We ran DFT-PBEsol on BaSrHf2O6 [R3] (remark: without LO-TO splitting) and found that its highest phonon wavenumber at q = 0 (without LO–TO splitting) is 663 cm-1.

We ran TM on Ni2GeO6 [C2/m] and found that its hole effective mass (harmonic mean over directions) is 2.555 m_e.

When ZnSeF [C2] ((001) biaxial strain, ε = +0.8%) is calculated with DFT-HSE06, the softest optical mode frequency at q = 0 (negative if unstable) is 62.90 cm-1.

When Sc4HfTiIr6 [C2/m] ((100) biaxial strain, ε = -1%) is calculated with PET-OMat-S (machine-learned potential), the strain energy Es is 2.815 meV/atom and the avg. in-plane stress (+ = tension) is -2.698 GPa.

When Mg2SnSiN4 [I-4] is calculated with DFT-r2SCAN, the atomic volume is 12 Å³ per atom.

We ran WC on Li2O [Pnma] (+1% uniaxial strain along [010], other dimensions held) and found that its calculated bandgap is 5.6 eV. When unstrained Li2O (Fm-3m) is measured, the band gap is 8.0 eV (single crystal).

When Rb2SrCd2S4 [C2/m] (+2% (001) biaxial strain, out-of-plane dimension fixed) is calculated with DD-RSH-CAM, the calculated minimum direct band gap is 3.559 eV.

We ran DFT (LDA) on NaBrF2 [P63/mmc] and found that its electron effective mass m* is 0.75 m_e.

We ran SG4 on ordered Sn0.125Ge0.25Si0.625 [P-42m] (uniaxial strain ∥ [001]: +1%) and found that its atomic volume is 22 Å³ per atom.

We ran DFT-r2SCAN on MnP-type tungsten monophosphide ((001) biaxial strain, ε = +4.5%) and found that its atomic volume is 15 Å³ per atom. Measurements on unstrained WP (Pnma) find a volume of 14.39 Å³/atom (diffraction).

We ran DFT-PBEsol on SrMgIn2 [Fm-3m] and found that its compression modulus is 37 GPa.

We ran optPBE-vdW on Mo2PtNi [I4/mmm] and found that its atomic volume is 15 Å³ per atom.